First-principles data

Formula, Space group, System, Theory, Remark, Result, lab value
IrSbTe, P2_13, -, HSE06, -, calculated Eg^dir 1.687 eV; direction-averaged hole mass mh (harmonic mean) 0.257 m_0, -
V3FeCo4, I4/mmm, at 7.5 GPa, PBEsol, -, calculated band-gap energy 0.00 eV, -
Sb2Se2Te, R3m, +0.75% shear strain between [11-20] and [1-100], r²SCAN+D4, -, strain energy 0.161 meV per atom; shear stress τ 0.234 GPa, -
GeSe3, P21/m, -0.8% biaxial strain in the (001) plane, r²SCAN+rVV10, -, lattice constant a 5.599 Å; lattice parameter b 3.882 Å; lattice constant c 9.373 Å; density 5.257 g/cc; mean nearest-neighbour distance 2.402 Å; shortest Ge nearest-neighbour distance 2.603 Å, "unstrained Ge0.25Se0.75 (alloy, amorphous): density = 4.35 g/cm³"
W4BC, P2/c, -, OFR2, -, DOS near EF (about ±0.4 eV) 0.442 states/eV per atom, -
Al2NP, R3m, at 8 GPa, LC-ωPBE, doubtful, calculated band-gap energy 5.06 eV, -
Nb4Al3, I4/mmm, -, PBEsol, -, DOS near EF (about ±0.2 eV) 0.963 states/eV per atom, -
MnFe7, I4/mmm, -, MEAM (force field), -, min. optical phonon freq. at Γ (imag. as negative) 148.6 1/cm, -
Ni5PtSi3, Amm2, -, MACE-MPA-0 (machine-learned potential), -, bulk modulus B 183 GPa, -
Mn5FeAu2N2, I4/mmm, -, PET-OMat-S (machine-learned potential), -, C44 53.63 GPa; ν (Hill average) 0.319; longitudinal acoustic velocity (polycrystalline average) 4.601 km s⁻¹; polycrystalline transverse sound velocity 2.374 km s⁻¹; elastic-constant Debye temperature TD 341.6 K, -
tin oxalate, C2/c, biaxially strained by -0.5% in the (001) plane, r²SCAN+rVV10, doubtful, electron effective mass m* 3.98 m_0, -
C5H5Cl3Ti, P2_1/m, -, r²SCAN+D3(BJ), -, shortest Ti nearest-neighbour distance 2.230 Å; longest Ti–neighbour distance in the first coordination sphere 2.350 Å, -
Fe3Cu4, R3, biaxially strained by +4.5% in the (10-10) plane, HSE12, -, calculated band-gap energy 0.00 eV, -
WSi, P2_13, uniaxial strain ∥ [111]: +1.5%, r2SCAN, -, lattice constant a 4.875 Å; density 12.15 g/cc; mean nearest-neighbour distance 2.438 Å; shortest Si nearest-neighbour distance 2.430 Å; longest Si–neighbour distance in the first coordination sphere 3.044 Å; ⟨ε⊥⟩ -0.376 %, -
ScMnPd6, P4/mmm, -, LDA, -, min. optical phonon freq. at Γ (imag. as negative) 104.9 1/cm, -
Zr6RuRh, I4/mmm, biaxially strained by -3.6% in the (001) plane, r2SCAN, -, out-of-plane strain ε⊥ for the (001) orientation 4.860 %, -
C10H4Br2N4S4, P2_1/c, 3 GPa, r²SCAN+D3(BJ), -, lattice constant a 10.79 Å; lattice parameter b 6.122 Å; lattice constant c 10.04 Å; density 2.504 g/cc; mean nearest-neighbour distance 1.344 Å; shortest S nearest-neighbour distance 1.549 Å, "C10H4Br2N4S4 (P21/c): a = 11.234, b = 6.05, c = 11.38 Å (single crystal, 296 K, single-crystal X-ray diffraction, on the paper's own axes)"
CsRbNa2Cd2O4, C2, biaxially strained by +1.2% in the (001) plane, r2SCAN, -, longest Cd–neighbour distance in the first coordination sphere 2.255 Å; out-of-plane strain ε⊥ for the (001) orientation -1.131 %, -
CaK2Se2, P-3m1, -, LDA, doubtful, direction-averaged hole mass mh (harmonic mean) 2.228 m_0, -
MnCr3Pt12, Im-3m, -, PBEsol, -, DOS near EF (about ±0.4 eV) 1.065 states/eV per atom; degree of spin polarisation around EF 56.56 %; polycrystalline shear modulus in the Voigt-Reuss-Hill approximation 104.8 GPa; polycrystalline Young's modulus (Hill) 277.1 GPa; C11 367.3 GPa; C12 207.2 GPa, -
C4H8N2O2Se, P-1, uniaxial strain ∥ [010]: +3%, rVV10, -, volume per atom 9.7 Å³/atom, -
Y2PbC, P63/mmc, -, r2SCAN, -, heat of formation -0.71 eV atom⁻¹, -
Ba4Pt, Pm-3m, +0.75% biaxial strain in the (001) plane, r²SCAN-L, -, DOS near EF (about ±0.2 eV) 0.794 states/eV per atom, -
chromous bromide, C2/m, -, LDA, -, net magnetization 0.00 μB per atom, -